Computed values

- orthorhombic MoMgO₄ in Cmcm: DFT-r2SCAN lattice constant a 5.739 Å, lattice constant b 8.615 Å, lattice constant c 6.350 Å, density 3.898 g/cm³, mean distance to the nearest neighbour 1.811 Å
- tetragonal In₂AuTi in P4/mmm, -2.4% uniaxial strain along [001]: DFT-r2SCAN lattice constant a 4.363 Å, lattice constant c 3.995 Å, density 10.36 g/cm³, mean distance to the nearest neighbour 2.958 Å, shortest distance from Ti to its first shell of neighbours 2.958 Å, longest distance from Ti to its first shell of neighbours 3.085 Å
- cubic WV₄Zr in F4̄3m: DFT-r2SCAN lattice constant a 7.141 Å, density 8.735 g/cm³, mean distance to the nearest neighbour 2.666 Å
- orthorhombic SnHfO₄ in Cmmm, -3% biaxial strain in the (001) plane: DFT-r2SCAN lattice constant a 6.566 Å, lattice constant b 6.615 Å, lattice constant c 3.268 Å, density 8.453 g/cm³, mean distance to the nearest neighbour 2.021 Å, shortest distance from Sn to its first shell of neighbours 2.011 Å
- rhombohedral B₇P₂Bi₃Sb₂ in R3m, at 7.5 GPa: DFT-r2SCAN lattice constant a 3.572 Å, lattice constant c 61.53 Å, density 7.384 g/cm³, mean distance to the nearest neighbour 2.117 Å, shortest distance from Bi to its first shell of neighbours 2.237 Å, longest distance from Bi to its first shell of neighbours 2.341 Å
- trigonal ZnBaO₂ in P3₁21, -2% uniaxial strain along [1-100]: DFT-HSE06 lattice constant a 5.810 Å, lattice constant c 6.769 Å, density 5.828 g/cm³, mean distance to the nearest neighbour 2.101 Å, shortest distance from Zn to its first shell of neighbours 1.923 Å, longest distance from Zn to its first shell of neighbours 2.039 Å [experiment: unstrained ZnBaO2 (hexagonal, distorted low-quartz type, P3121): a = 5.886 Å]
- orthorhombic GaCu₅ in Cmmm, +2% biaxial strain in the (001) plane: DFT-r2SCAN lattice constant a 3.732 Å, lattice constant b 10.90 Å, lattice constant c 3.557 Å, density 8.896 g/cm³, mean distance to the nearest neighbour 2.530 Å, shortest distance from Cu to its first shell of neighbours 2.519 Å
- rhombohedral Ga₅P₃Sb₂ in R3m, +2% biaxial strain in the (11-20) plane: DFT-r2SCAN lattice constant a 4.101 Å, lattice constant c 50.69 Å, density 4.694 g/cm³, mean distance to the nearest neighbour 2.453 Å, shortest distance from P to its first shell of neighbours 2.379 Å, longest distance from P to its first shell of neighbours 2.492 Å
- tetragonal WZn₂MgN₄ in I4̄2m: DFT-r2SCAN lattice constant a 4.699 Å, lattice constant c 8.964 Å, density 6.626 g/cm³, mean distance to the nearest neighbour 1.938 Å
- trigonal AgYSe₂ in P3̄m1: DFT-r2SCAN lattice constant a 4.076 Å, lattice constant c 6.703 Å, density 6.108 g/cm³, mean distance to the nearest neighbour 2.881 Å [experiment: AgYSe2 (orthorhombic, AgErSe2 type, P212121): density = 5.79 g/cm³ (X-ray density)]
- GaBNAs in P-6m2, +0.5% biaxial strain in the (0001) plane: r2SCAN+D3(BJ) lattice constant a 3.292 Å, lattice constant c 6.908 Å, density 4.340 g/cm³, mean distance to the nearest neighbour 1.901 Å, shortest distance from B to its first shell of neighbours 1.901 Å, longest distance from B to its first shell of neighbours 1.901 Å
- rhombohedral Al₄TeSeS₂ in R3m, at 4 GPa: r2SCAN+D3(BJ) lattice constant a 3.665 Å, lattice constant c 46.40 Å, density 3.494 g/cm³, mean distance to the nearest neighbour 2.400 Å, shortest distance from Se to its first shell of neighbours 2.408 Å, longest distance from Se to its first shell of neighbours 2.408 Å
- Cu5Si in P-62m, -2% uniaxial strain along [11-20]: DFT-r2SCAN lattice constant a 4.421 Å, lattice constant c 4.140 Å, density 8.339 g/cm³, mean distance to the nearest neighbour 2.483 Å, shortest distance from Cu to its first shell of neighbours 2.464 Å, longest distance from Cu to its first shell of neighbours 2.599 Å [experiment: unstrained Cu5Si (cubic, P4332): density = 7.9 g/cm³]
- triclinic ZnAgCuSiSTe₃ in P1, -1.6% biaxial strain in the (001) plane: DFT-HSE06 lattice constant a 5.773 Å, lattice constant b 5.814 Å, lattice constant c 7.297 Å, density 5.494 g/cm³, mean distance to the nearest neighbour 2.396 Å, shortest distance from Ag to its first shell of neighbours 2.514 Å
- monoclinic AuSbTe in C2/c: DFT-r2SCAN (remark: doubtful: two programs disagree under PBEsol) lattice constant a 12.10 Å, lattice constant b 4.669 Å [experiment: a = 11.956, b = 4.483, c = 12.341 Å (295 K, powder X-ray diffraction, on the paper's own axes)]
- TiAl3-type Pt₃V: DFT-r2SCAN lattice constant a 3.861 Å, lattice constant c 7.904 Å, density 17.93 g/cm³, mean distance to the nearest neighbour 2.730 Å, shortest distance from V to its first shell of neighbours 2.730 Å, longest distance from V to its first shell of neighbours 2.762 Å [experiment: a = 3.861, c = 7.824 Å (diffraction)]
- hexagonal YSeF in P6₃/mmc: DFT-r2SCAN lattice constant a 3.979 Å, lattice constant c 8.002 Å, density 5.656 g/cm³, mean distance to the nearest neighbour 2.547 Å
- tetragonal VCu₂AgSe₄ in P4̄2m: DFT-HSE06 lattice constant a 5.697 Å, lattice constant c 6.166 Å, density 4.993 g/cm³, mean distance to the nearest neighbour 2.386 Å
- monoclinic Sn₂CdPbTe₄ in P2/m: DFT-r2SCAN lattice constant a 7.732 Å, lattice constant b 4.496 Å, lattice constant c 7.787 Å, density 6.948 g/cm³, mean distance to the nearest neighbour 3.142 Å, β of the conventional cell 109.5 °
- rhombohedral AlGa₃Mg₂O₈ in R3m: DFT-r2SCAN lattice constant a 5.844 Å, lattice constant c 14.27 Å, density 4.871 g/cm³, mean distance to the nearest neighbour 1.902 Å, shortest distance from O to its first shell of neighbours 1.826 Å, longest distance from O to its first shell of neighbours 2.077 Å
- Sc2IrNi in Cmmm: DFT-r2SCAN lattice constant a 4.482 Å, lattice constant b 4.486 Å, lattice constant c 6.410 Å, density 8.783 g/cm³, mean distance to the nearest neighbour 2.746 Å, mean distance from Ni to its 14 nearest neighbours 2.928 Å
- trigonal Mg₂CaSb₂ in P3̄m1, at 4 GPa: DFT-PBEsol lattice constant a 4.537 Å, lattice constant c 7.214 Å, density 4.290 g/cm³, mean distance to the nearest neighbour 2.853 Å, shortest distance from Mg to its first shell of neighbours 2.784 Å, longest distance from Mg to its first shell of neighbours 2.852 Å [experiment: Mg2CaSb2 (Al2CaSi2 type, P-3m1) at ambient pressure: a = 4.66, c = 7.58 Å (X-ray diffraction), density = 3.95 g/cm³ (direct density measurement)]
- triclinic InCuNiPd in P1̄: DFT-r2SCAN lattice constant a 3.690 Å, lattice constant b 3.996 Å, lattice constant c 3.827 Å, density 10.11 g/cm³, mean distance to the nearest neighbour 2.655 Å, mean distance from Cu to its 12 nearest neighbours 2.715 Å
- tetragonal AlInAg₂Te₄ in I4̄: DFT-r2SCAN lattice constant a 6.447 Å, lattice constant c 12.47 Å, density 5.564 g/cm³, mean distance to the nearest neighbour 2.700 Å